Calculated properties

Crystal & Space group & Case & experimental value & Functional & Remark & Result \\
\hline
rutile TiO2 & P42/mnm & - & band gap = 3.0 eV (rutile, direct) & WC & - & computed electronic band gap 1.82 eV \\
indium monophosphide & P63/mmc & - & - & r2SCAN & doubtful: it includes the strain energy of another functional's geometry & total energy per atom referenced to the zinc-blende (B3) structure 342.6 meV atom⁻¹ \\
alpha-zirconium & P63/mmc & at 8 GPa & - & PBEsol & - & change in cell volume -7.112 % \\
marcasite-type osmium diphosphide & Pnnm & - & - & PBE & without LO-TO splitting & highest phonon wavenumber at q = 0 (without LO–TO splitting) 524 cm-1 \\
Hf4TiB5 & Immm & on the lattice of Hf4TiC5 & - & PBEsol & - & average DOS within approximately ±0.2 eV of the Fermi level 0.488 states/eV per atom \\
TiCo2Al & P4/mmm & -3% uniaxial strain along [001] & - & PBEsol & - & unit-cell parameter a 4.099 Å; c 2.811 Å; mass density 6.775 g cm⁻³; average nearest-neighbour interatomic distance 2.485 Å; shortest Ti–neighbor distance in the first coordination shell 2.485 Å; longest Ti–neighbour distance in the first coordination sphere 2.485 Å \\
Ta2S5 & Cmmm & - & - & HSE06 & - & computed electronic band gap 0.00 eV \\
Cu3Au-type FeAu3 & - & - & - & r2SCAN & not the ground state; without LO-TO splitting & highest phonon wavenumber at q = 0 (without LO–TO splitting) 158 cm-1 \\
Ta2W2Mo3 & C2/m & -2.4% biaxial strain in the (001) plane & - & r2SCAN & - & unit-cell parameter a 17.88 Å; b lattice parameter 4.409 Å; c 2.866 Å; mass density 15.04 g cm⁻³; average nearest-neighbour interatomic distance 2.703 Å; shortest Ta–neighbor distance in the first coordination shell 2.704 Å \\
ordered Si0.5Ge0.5 & P3m1 & -1.5% biaxial strain in the (11-20) plane & - & MACE-MPA-0 (machine-learned potential) & - & strain energy 5.048 meV atom⁻¹; ⟨σ∥⟩ (tension positive) -2.521 GPa \\
TiMoN2 & P-3m1 & - & - & PBEsol & doubtful: it includes the strain energy of another functional's geometry & energy difference ΔE with respect to the P-6m2 arrangement having 12% dissimilar-atom pairs -24.94 meV atom⁻¹ \\
MoSi & P213 & - & - & PBE & - & mass density 7.097 g cm⁻³; average nearest-neighbour interatomic distance 2.443 Å; unit-cell parameter a 4.878 Å; mean distance between the molybdenum site and the 7 closest atoms 2.619 Å \\
ScTeCl & - & ultrathin sheet, +1% uniaxial strain along a shortest lattice vector & - & LDA & - & E_vac − E_CBM 5.08 eV \\
CsRbZrF6 & P-3m1 & P-3m1 order with 100% unlike pairs & - & PBEsol & - & mass density 4.277 g cm⁻³; average nearest-neighbour interatomic distance 2.228 Å; unit-cell parameter a 6.236 Å; c 9.768 Å \\
hcp rhenium & P63/mmc & +0.8% uniaxial strain along [1-100] & - & EAM (force field) & - & frequency of the lowest Γ-point optical mode (negative values denote imaginary frequencies) 126.3 cm-1 \\
ordered Zr0.25Ti0.75O2 & C222 & +2.4% biaxial strain in the (100) plane, other dimensions held & - & GFN1-xTB (tight binding) & doubtful & hole effective mass (harmonic mean over directions) 2.586 m₀ \\
Li2PbMgP2O8 & P-3 & -1.6% uniaxial strain along [11-20] & - & PBE & doubtful & hole effective mass (harmonic mean over directions) 4.079 m₀ \\
HfMo3N4 & P-3m1 & -4.5% biaxial strain in the (0001) plane & - & r2SCAN & - & unit-cell parameter a 2.768 Å; c 11.74 Å; mass density 11.13 g cm⁻³; average nearest-neighbour interatomic distance 2.152 Å; shortest N–neighbor distance in the first coordination shell 2.133 Å; longest N–neighbour distance in the first coordination sphere 2.234 Å \\
K2CdZnP2 & P-6m2 & on the lattice of K2CdZnAs2 & - & PET-MAD-S 1.6 (machine-learned potential) & - & bulk modulus K 26 GPa \\
PtNi3SiGe3 & Pm & on the lattice of CoNi3SiGe3 & - & vdW-DF-cx & - & average DOS within approximately ±0.2 eV of the Fermi level 0.313 states/eV per atom \\
TiSi2O6 & C222 & at 2 GPa & - & PBEsol & - & unit-cell parameter a 5.120 Å; b lattice parameter 9.348 Å; c 5.795 Å; mass density 2.395 g cm⁻³; average nearest-neighbour interatomic distance 1.635 Å; mean distance between the titanium site and the 4 closest atoms 1.792 Å \\
FeSi-type ruthenium monosilicide & - & - & band gap = 0.26 eV (electrical transport) & GW (G0W0@PBEsol) & doubtful: the step to a band edge, which was taken from another method's bands, may not hold here & computed electronic band gap 0.32 eV \\
Si5C4Ge & Imm2 & - & - & PBEsol+D3(BJ) & - & average DOS within approximately ±0.2 eV of the Fermi level 0.086 states/eV per atom \\
GaAl2N3 & Pm & - & - & LDA & - & hole effective mass (harmonic mean over directions) 0.598 m₀ \\